{"formula": "CuAgHgSiTe4", "sg": "I-4", "xc": "HSE", "calculated band-gap energy [eV]": 0.71}
{"formula": "Ga4Al3Sb4As3", "sg": "R3m", "xc": "HSE", "calculated band-gap energy [eV]": 0.33}
{"formula": "Mg2CdTe3", "sg": "Cc", "xc": "GGA-PBEsol", "calculated band-gap energy [eV]": 1.76}
{"formula": "CuAgB2O4", "sg": "C2", "xc": "RS-DDH", "calculated band-gap energy [eV]": 4.50}
{"formula": "MgSc2Ni", "sg": "P4/mmm", "xc": "r²SCAN", "calculated band-gap energy [eV]": 0.00}
{"formula": "Cs2PdSe2", "sg": "Immm", "case": "fixed Cs2PdS2 cell", "xc": "DD-r2SCANH", "calculated band-gap energy [eV]": 2.05}
{"formula": "δ-TiCu", "xc": "HSE", "calculated band-gap energy [eV]": 0.00}
{"formula": "AgIn2", "sg": "Fm-3m", "xc": "r²SCAN", "calculated band-gap energy [eV]": 0.00, "lab value": "AgIn2 (C16, I4/mcm): band gap 0 eV (a metal, no gap)"}
{"formula": "NbSn2S2Se4", "sg": "P3m1", "xc": "GGA-PBEsol", "calculated band-gap energy [eV]": 0.00}
{"formula": "NbSnS4", "sg": "C2/m", "xc": "HSE06+D3(BJ)", "calculated band-gap energy [eV]": 0.00}
{"formula": "InTe", "sg": "Fm-3m", "xc": "HSE", "calculated band-gap energy [eV]": 0.00, "lab value": "InTe (tetragonal TlSe-type, I4/mcm): band gap 0.4 eV (77 K, scanning tunnelling spectroscopy)"}
{"formula": "Sc3Se2S", "sg": "Immm", "xc": "r²SCAN", "calculated band-gap energy [eV]": 0.00}